Computed values

* AgPdCuSn [I-4m2, #119]: hybrid DFT (HSE06) (remark: without LO-TO splitting) highest Γ-point phonon frequency 171 cm-1
* Mg3BeN2O [P4/mmm, #123]: MACE-MPA-0+D3(BJ) (machine-learned potential) (remark: without LO-TO splitting) highest Γ-point phonon frequency 1265 cm-1
* Be2Hg4TeSe5 [Cm, #8], -4.5% biaxial strain in the (001) plane, other dimensions held: PET-OMAD-S+D3(BJ) (machine-learned potential) (remark: without LO-TO splitting) highest Γ-point phonon frequency 596 cm-1
* TiPd2 [I4/mmm, #139], +3% uniaxial strain along [100], other dimensions held: vdW-DF2 (remark: without LO-TO splitting) highest Γ-point phonon frequency 182 cm-1
* Li2Sc2STe3 [C2]: DFT (r2SCAN) (remark: without LO-TO splitting) highest Γ-point phonon frequency 327 cm-1
* Ge3Pb3C2 [R3m, #160]: DFT (r2SCAN) (remark: without LO-TO splitting) highest Γ-point phonon frequency 733 cm-1
* SiGe [Pmm2, #25]: DFT (r2SCAN) (remark: without LO-TO splitting) highest Γ-point phonon frequency 477 cm-1 [experiment: Si0.5Ge0.5 (diamond-type random alloy, Fd-3m): highest zone-centre phonon 490 cm⁻¹ (film, 300 K, Raman scattering)]
* ZnPbSn2P3Sb [P1, #1], +1% biaxial strain in the (100) plane, other dimensions held: DFT-PBEsol (remark: without LO-TO splitting) highest Γ-point phonon frequency 322 cm-1
* CaAl2GaSi [I4mm, #107]: DFT (r2SCAN) (remark: without LO-TO splitting) highest Γ-point phonon frequency 350 cm-1
* Ti2AlCu [P4/mmm]: hybrid DFT (HSE06) (remark: doubtful: a missing or small moment may come from starting with too little spin, or none; without LO-TO splitting) highest Γ-point phonon frequency 344 cm-1
* AuAlS2 [I4/mcm, #140]: DFT (r2SCAN) (remark: without LO-TO splitting) highest Γ-point phonon frequency 494 cm-1
* Ba2LaRuO6 [R-3, #148], +1.5% biaxial strain in the (0001) plane: DFT (r2SCAN) (remark: not the ground state; without LO-TO splitting) highest Γ-point phonon frequency 721 cm-1